{"formula": "rhombohedral lanthanum orthoferrite", "case": "+2% uniaxial strain parallel to [11-20]", "xc": "DFT-PBEsol", "largest spin moment on one atom [μB]": 2.445, "experiment": "unstrained LaFeO3 (Pnma): ordered moment 4 μB (for Fe, 290 K, neutron powder diffraction)"}
{"formula": "MgGeS2", "sg": "P4/mmm", "xc": "DFT (r2SCAN)", "density [g/cm³]": 3.596, "mean distance to the nearest neighbour [Å]": 2.648, "lattice constant a [Å]": 3.748, "lattice constant c [Å]": 5.296, "mean distance from the S site to its 6 nearest neighbours [Å]": 2.649}
{"formula": "SnGeSe4", "sg": "P-42c, #112", "xc": "DFT-PBEsol", "elastic constant C13 [GPa]": 24.37, "elastic constant C33 [GPa]": 35.37, "elastic constant C44 [GPa]": 18.94, "Poisson's ratio (Hill average)": 0.317, "longitudinal speed of sound in a polycrystal [km/s]": 2.598, "transverse speed of sound in a polycrystal [km/s]": 1.344}
{"formula": "Zn6S4SeTe", "sg": "P3m1, #156", "xc": "PET-OMat-S (machine-learned potential)", "volume [Å³ per atom]": 22.2}
{"formula": "hexagonal cadmium telluride", "case": "under +4.5% shear between [0001] and [11-20]", "xc": "hybrid DFT (HSE06)", "mean distance to the nearest neighbour [Å]": 2.835, "shortest distance from Te to its first shell of neighbours [Å]": 2.835, "longest distance from Te to its first shell of neighbours [Å]": 2.848}
{"formula": "Mo2CrMn", "sg": "Fm-3m, #225", "xc": "SCAN", "volume [Å³ per atom]": 13.2}
{"formula": "silver difluoride", "sg": "Cmce, #64", "xc": "r²SCAN+D3(BJ)", "remark": "doubtful: a missing or small moment may come from starting with too little spin, or none", "density of states within about 0.2 eV of the Fermi level [states/eV per atom]": 0.551}
{"formula": "SrCd6Zn4", "sg": "P-6m2, #187", "xc": "DFT-PBEsol", "bulk modulus [GPa]": 61}